beta-NaS [P63/mmc]
functional: PBE+D3(BJ)
volume per atom: 21 A^3/atom
measured: NaS (R-3m): volume 26.23 Å³/atom (diffraction)

SnGe3 [P-6m2]
functional: GGA-PBE
volume per atom: 27 A^3/atom